r2SCAN gives Sc2SnS5 (C2/m, monoclinic) an energy of formation of -1.51 eV per atom.
r²SCAN+U gives HBO2 (R-3m, rhombohedral) a volume of 5.5 Å³ per atom. In the lab, HBO2 (P21/c) shows a volume of 8.87 Å³/atom (diffraction).
r2SCAN predicts that AuBS2 (I-42d, tetragonal) has a volume of 16.0 Å³ per atom.
r2SCAN predicts that FeInSn2O6 (R3) has a shear modulus of 48 GPa and a Young's modulus of 130 GPa.
r2SCAN gives Mg13GeO12 (P6_3/mmc, hexagonal) a volume of 9.9 Å³ per atom.
r2SCAN predicts that AlSi4C4N (P3m1, trigonal) has a shear modulus of 181 GPa and a Young's modulus of 428 GPa.
r2SCAN gives Nb2CuZn3 (P6_3/mmc, hexagonal) an energy of formation of -0.16 eV per atom.
r²SCAN+rVV10 gives ZnSiAs2 (P-42c, tetragonal) a shear modulus of 48 GPa and a Young's modulus of 120 GPa.